DFT results

tetragonal intermetallic Ca$_2$LaNi (P4mm, No. 99)
functional: r2SCAN+rVV10
E$_f$: -0.03 eV/atom

monoclinic SnZrGe$_2$O$_7$ (C2, No. 5)
functional: HSE06
calculated electronic band gap: 4.09 eV

tetragonal TiGe$_2$ (titanium digermanide) (I4/mmm, No. 139)
functional: PBEsol
mean density of states in a window of roughly ±0.2 eV centred on E$_F$: 0.907 states/eV per atom
average electron speed at the Fermi level: 4.271 10⁵ m/s

tetragonal intermetallic RhCu (P4mm, No. 99), on the lattice of PtCu
functional: vdW-DF
calculated electronic band gap: 0.00 eV

orthorhombic intermetallic RuAl$_2$ (Fddd, No. 70), +1.5% uniaxial strain along [010]
functional: MACE-MPA-0 (machine-learned potential)
lowest ω$_{opt}$(Γ) (< 0 if imaginary): 126.0 cm^-1

rhombohedral Pd$_2$Si (palladium silicide) (R$\bar{3}$m, No. 166)
functional: PBEsol
cell volume per atom: 14.5 A^3/atom
measured: Pd2Si (P-62m): volume = 13.94 Å³/atom (diffraction)

cubic gadolinium scandium oxide Gd$_3$ScO (Pm$\bar{3}$m, No. 221), +1.2% biaxial strain in the (001) plane
functional: PBEsol
remark: not the ground state; without LO-TO splitting
highest Γ-point phonon frequency: 332 cm^-1

PdSe2 (Pnnm)
functional: PBEsol
mean density of states in a window of roughly ±0.2 eV centred on E$_F$: 0.537 states/eV per atom
Drude plasma energy ħω_p averaged over directions: 4.296 eV
direction-averaged ρλ: 14.44 10⁻¹⁶ Ω m²

GdScO3 (Pnma)
functional: PBEsol
lowest ω$_{opt}$(Γ) (< 0 if imaginary): 80.85 cm^-1

tetragonal LiSr$_2$NTe (P4/mmm, No. 123)
functional: PBEsol+D3
Hill shear modulus: 41.76 GPa
Young's modulus (Voigt–Reuss–Hill average): 99.76 GPa
C11: 123.1 GPa
C12: 20.96 GPa
C13: 28.28 GPa
C33: 91.09 GPa

hexagonal Ba$_2$Zn$_2$SiPb (P$\bar{6}$m2, No. 187), +0.75% shear strain between [1-100] and [11-20]
functional: r²SCAN
remark: without LO-TO splitting
highest Γ-point phonon frequency: 218 cm^-1

cubic cesium sodium rhodium chloride Cs$_2$NaRhCl$_6$ (Fm$\bar{3}$m, No. 225)
functional: revTPSS
remark: doubtful: it includes the strain energy of another functional's geometry
E$_f$: -1.48 eV/atom

hexagonal intermetallic BaAgCu (P$\bar{6}$m2, No. 187)
functional: PET-OMat-S (machine-learned potential)
E$_f$: -0.15 eV/atom

ReNb3S8 (R3m, no. 160)
functional: HSE06+D3(BJ)
E$_f$: -1.23 eV/atom

SrLi4P2 (R-3m)
functional: PBEsol
cell volume per atom: 17.3 A^3/atom

tetragonal intermetallic Y$_3$OsZn$_2$ (P4/mmm, No. 123)
functional: PET-OMat-S (machine-learned potential)
remark: without LO-TO splitting
highest Γ-point phonon frequency: 199 cm^-1

orthorhombic ordered Cd$_{0.8}$Hg$_{0.2}$S$_{0.8}$Te$_{0.2}$ (Imm2, No. 44), +1% biaxial strain in the (001) plane
functional: HSE06
cell volume per atom: 27.5 A^3/atom

rhombohedral ordered Hg$_{0.4}$Zn$_{0.6}$S$_{0.2}$Te$_{0.8}$ (R3m, No. 160), on the lattice of Cd2Zn3STe4
functional: PET-OMAD-S+D3(BJ) (machine-learned potential)
lowest ω$_{opt}$(Γ) (< 0 if imaginary): 15.79 cm^-1

rhombohedral rubidium osmium fluoride RbOsF$_6$ (R$\bar{3}$m, No. 166)
functional: r²SCAN
electron effective mass: 5.50 mₑ

V2Pd (P4/nmm), at 6 GPa
functional: PBEsol
cell volume per atom: 13.1 A^3/atom

A15 Ti$_3$Ir (Pm$\bar{3}$n, No. 223), +1.2% biaxial strain in the (001) plane
functional: SevenNet-l3i5 (machine-learned potential)
remark: without LO-TO splitting
highest Γ-point phonon frequency: 342 cm^-1

tetragonal intermetallic RhPt$_2$Sn (P4/mmm, No. 123)
functional: HSEsol
lowest ω$_{opt}$(Γ) (< 0 if imaginary): 112.3 cm^-1

wurtz-kesterite Ag$_2$ZnSiS$_4$, -1.5% biaxial strain in the (010) plane
functional: HSE06
calculated direct gap E$_g$,dir: 3.106 eV
strain energy E$_s$: 2.877 meV per atom
mean in-plane stress σ$_∥$ (positive = tensile): -1.465 GPa
measured: unstrained Ag2ZnSiS4 (monoclinic, Pc): band gap = 3.28 eV (direct)

tetragonal intermetallic BeOsPb (I4mm, No. 107)
functional: PBEsol
E$_f$: 0.36 eV/atom